Calculated properties

compound & symmetry & case & theory & remark & result & experiment \\
\hline
GeIn$_2$Ni$_3$ & P6/mmm, hexagonal & -2.4% biaxial strain in the (11-20) plane, other dimensions held & optB86b-vdW & - & density of states within about 0.2 eV of the Fermi level 0.531 states/eV per atom & - \\
Ba$_2$La$_4$O$_7$S & R3m, rhombohedral & +4.5% biaxial strain in the (0001) plane & BLYP & - & volume 24.1 Å³ per atom & - \\
Zr2Ga & I4/mmm & - & PET-OMAD-S (machine-learned potential) & - & volume 19.5 Å³ per atom & Zr2Ga (I4/mcm): volume 20.39 Å³/atom (diffraction) \\
MgSeO4 & I-4 & +1.5% biaxial strain in the (001) plane, other dimensions held & r2SCAN+D4 & - & mean electronic relative permittivity 2.079; long-wavelength refractive index (mean over directions) 1.442; birefringence (extraordinary less ordinary index) 0.003 & - \\
VMoNbS6 & Cm & -2% biaxial strain in the (001) plane & DFT (r2SCAN) & - & calculated band gap 0.00 eV & - \\
SrZn2P2 & P-3m1 & - & WC & - & calculated smallest direct gap 0.815 eV & smallest direct gap 1.89 eV (powder, diffuse reflectance) \\
Al$_2$C & P6$_3$/mmc, hexagonal & - & r2SCAN+D3(BJ) & - & formation energy -0.10 eV per atom & - \\
Ag$_3$AuCa$_4$P$_4$ & Imm2, orthorhombic & - & DFT-LDA & doubtful: it includes the strain energy of another functional's geometry & formation energy -0.84 eV per atom & - \\
CsIF6 & R-3 & - & DFT (PBEsol) & - & mean electron effective mass 2.51 electron masses & - \\
Cu3AsSe4 & I-42m & +3% shear strain between [110] and [001] & MS-B86bl & - & density of states within about 0.2 eV of the Fermi level 0.267 states/eV per atom & - \\
Ge$_2$TaTi$_2$V & P$\bar{4}$m2, tetragonal & on the lattice of Ti2ZrVGe2 & DFT (r2SCAN) & - & mean distance to the nearest neighbour 2.664 Å; mean distance from the Ta site to its 8 nearest neighbours 2.672 Å & - \\
FrPtF6 & R-3m & +2% biaxial strain in the (0001) plane, other dimensions held & HSE03 & - & calculated band gap 0.00 eV & - \\
ordered Mg$_{0.5}$Zn$_{0.5}$Se$_{0.25}$Te$_{0.75}$ & P$\bar{4}$m2, tetragonal & on the lattice of Cd2Zn2SeTe3 & DFT-LDA & without LO-TO splitting & highest zone-center phonon frequency 310 cm⁻¹ & - \\
ordered GaP$_{0.25}$As$_{0.5}$Sb$_{0.25}$ & P$\bar{4}$2m, tetragonal & - & DFT (r2SCAN) & - & lowest optical phonon at the zone centre (negative if imaginary) 75.33 cm⁻¹; mean lattice thermal conductivity at 300 K 27.88 W/(m K); lattice thermal conductivity across the c axis at 300 K 27.08 W/(m K); lattice thermal conductivity along the c axis at 300 K 29.46 W/(m K); mean lattice thermal conductivity at 300 K with a single isotope of each element 28.41 W/(m K) & - \\
Cd$_6$S$_7$Zn & R3m, rhombohedral & - & DFT (r2SCAN) & - & lowest optical phonon at the zone centre (negative if imaginary) 22.85 cm⁻¹; mean lattice thermal conductivity at 300 K 7.668 W/(m K); lattice thermal conductivity across the c axis at 300 K 7.726 W/(m K); lattice thermal conductivity along the c axis at 300 K 7.551 W/(m K); mean lattice thermal conductivity at 300 K with a single isotope of each element 7.934 W/(m K) & - \\
Ag$_2$Cl$_6$GeSr & R3, rhombohedral & - & DFT (r2SCAN) & without LO-TO splitting & highest zone-center phonon frequency 234 cm⁻¹ & - \\
GeHfO$_8$Pb$_2$ & Cmm2, orthorhombic & on the lattice of HfSn2GeO8 & optPBE-vdW & - & calculated band gap 0.66 eV & - \\
Hf3TaCN3 & Pm-3m & - & DFT (r2SCAN) & - & volume 11.5 Å³ per atom & - \\
LuN$_4$Zr$_3$ & Pm$\bar{3}$m, cubic & - & DFT-LDA & - & lowest optical phonon at the zone centre (negative if imaginary) 175.2 cm⁻¹ & - \\
BaCl$_4$ & P$\bar{1}$, triclinic & - & DFT (PBEsol) & - & static dielectric constant 14.0 & - \\
ordered In$_{0.5}$Al$_{0.5}$P & P3m1, trigonal & +1.5% biaxial strain in the (0001) plane & N12 & - & volume 22.7 Å³ per atom & - \\
Al$_7$Ru & Fmmm, orthorhombic & - & r2SCAN+SOC & doubtful: the average over energy may be far from the value at the Fermi level itself, and can even change the other way & density of states within about 0.2 eV of the Fermi level 0.357 states/eV per atom & - \\
Be$_6$OS$_5$ & P31m, trigonal & +1.6% biaxial strain in the (0001) plane, other dimensions held & DFT (r2SCAN) & without LO-TO splitting & highest zone-center phonon frequency 651 cm⁻¹ & - \\
Mg3GaN & Pm-3m & - & DFT (PBEsol) & without LO-TO splitting & highest zone-center phonon frequency 501 cm⁻¹ & - \\